ilmenite cadmium titanate by r2SCAN+U+rVV10 => calculated band gap 3.6 eV; vs measured: CdTiO3 (R-3): band gap = 4.0 eV (film, 151.04 nm, UV-Vis transmission)
N4 Ti1 Zn2 Zr1 (P1, No. 1) by HSEsol => calculated band gap 2.6 eV
Cd1 Hg1 Te2 (I-42d, No. 122) by r2SCAN+rVV10 => calculated band gap 0.3 eV
Mg3 O5 Zn2 (I4/mmm, No. 139) by HSE06 => calculated band gap 4.0 eV
Be2 Po1 Te1 (P-4m2, No. 115) by HSE06 => calculated band gap 2.1 eV
InAlTeO6 (P-31c) by DD-r2SCANH with spin-orbit coupling => calculated band gap 5.4 eV
Nb1 Ni2 Te3 (P21/m, No. 11) by HSE06 => calculated band gap 0.0 eV
Be1 Mg1 Te3 Zn1 (Cc, No. 9) by G0W0 with spin-orbit coupling => calculated band gap 3.3 eV
Cs1 S1 Se1 (P21/c, No. 14) by r2SCAN+rVV10 => calculated band gap 0.9 eV
O15 Sr4 Ta4 (Cm, No. 8) by HSE06 => calculated band gap 4.1 eV
Cs1 Cu2 Nb1 S2 Se2 (Ama2, No. 40) by HSE06 => calculated band gap 2.5 eV
tantalum tetratelluride (P4/ncc, No. 130) by r2SCAN+rVV10 => calculated band gap 0.0 eV; vs measured: TaTe4 (phase not stated): band gap = 0 eV (metallic, no gap)